Simulation summary

r2SCAN, from the optical spectrum predicts that K2GeH3 [#156] has a free-carrier plasma energy of 1.98 eV. ensemble Monte Carlo (on r2SCAN's valleys corrected by HSE06) gives AgInGeSe4 [#82] (bands: hse06, direction: fastest, kelvin: 300, field: 100, length: 50) an average electron transit velocity for the first 50 nm traveled in a 100 kV/cm field of 3.12 10⁷ cm/s and a Monte Carlo electron mobility along the field of 900 cm² V⁻¹ s⁻¹. DFT (r2SCAN) predicts that MgF2 [Pa-3] has a volume per atom of 10 Å³/atom. In experiments on MgF2 (P42/mnm), the volume is 10.73 Å³/atom (diffraction). Boltzmann equation in PET-MAD, on a structure that the potential relaxed and DFT didn't gives CsCuCdSiTe4 [#144] (temperature: 300) a direction-averaged lattice thermal conductivity at room temperature from the phonon BTE with a machine-learning interatomic potential of 0.83 W/(m K), a lattice thermal conductivity along the most conductive direction at room temperature from the Boltzmann transport equation with a machine-learned potential of 0.84 W/(m K), a Boltzmann-transport lattice thermal conductivity κl along the poorest-conducting direction at room temperature from a machine-learned force field of 0.82 W/(m K), a ratio of κL along the most conductive direction to that along the least conductive at room temperature (Boltzmann transport, ML interatomic potential) of 1.02, an average isotopically pure lattice thermal conductivity at room temperature (BTE, machine-learning potential) of 0.84 W/(m K) and a phonon ⟨Γ/ω⟩ at room temperature (MLIP, BTE) of 3.32 %. DFT (r2SCAN) predicts that Cs2Se2S [#26] has a largest principal value of the r2SCAN BTE lattice thermal conductivity tensor at room temperature of 0.41 W/(m K). DFT (r2SCAN) gives Ge31Si [I-43m] a crystal density of 5.20 g/cm³, an energy above the convex hull of competing phases of 0 meV per atom and a cohesion energy of 3.90 eV atom⁻¹. hybrid DFT (HSE06) gives Pt7I8Br6 [Cmce] a calculated minimum direct band gap of 0.52 eV and a calculated electronic band gap Eg with SOC included of 0.47 eV. Boltzmann equation in PET-MAD, on a structure that the potential relaxed and DFT didn't predicts that KYMg6Se4S4 [P-3m1] (temperature: 300) has a direction-averaged lattice thermal conductivity at room temperature from the phonon BTE with a machine-learning interatomic potential of 8.00 W/(m K), a lattice thermal conductivity along the most conductive direction at room temperature from the Boltzmann transport equation with a machine-learned potential of 10.87 W/(m K), a Boltzmann-transport lattice thermal conductivity κl along the poorest-conducting direction at room temperature from a machine-learned force field of 2.26 W/(m K), a ratio of κL along the most conductive direction to that along the least conductive at room temperature (Boltzmann transport, ML interatomic potential) of 4.81, an average isotopically pure lattice thermal conductivity at room temperature (BTE, machine-learning potential) of 8.45 W/(m K) and a phonon ⟨Γ/ω⟩ at room temperature (MLIP, BTE) of 0.90 %.